First-principles data

NaY3S3TeSe (space group P-6) was studied in SevenNet-0 (machine-learned potential), where its volume equals 39.5 Å³ per atom.
Within PET-MAD-S 1.6+D3(BJ) (machine-learned potential), TlAlPAs (space group P3m1) is found to have a volume of 24.8 Å³ per atom.
In experiments on CO2 (Pa-3) at ambient pressure, the volume is 14.82 Å³/atom (150 K, diffraction). CO2 (space group P6222) (under 6 GPa) was studied in optB88-vdW, where its volume equals 8.1 Å³ per atom.
Within LDA, ZnCd2Hg3S3Te3 (space group Cm) (biaxially strained by -1% in the (001) plane) is found to have a volume of 27.6 Å³ per atom.
Within MACE-MPA-0 (machine-learned potential), GaAlPSb (space group P3m1) is found to have a volume of 25.1 Å³ per atom.
Experiment gives MnF2 (P42/mnm) a volume of 13.11 Å³/atom (diffraction). rutile MnF2 (space group P42/mnm) was studied in PET-OMat-S (machine-learned potential), where its volume equals 13.8 Å³ per atom.
Within PBE+D3(BJ), Al2CO (space group R3m) is found to have a volume of 11.4 Å³ per atom.
MgZn3O4 (space group Pmm2) was studied in SCAN, where its volume equals 11.8 Å³ per atom.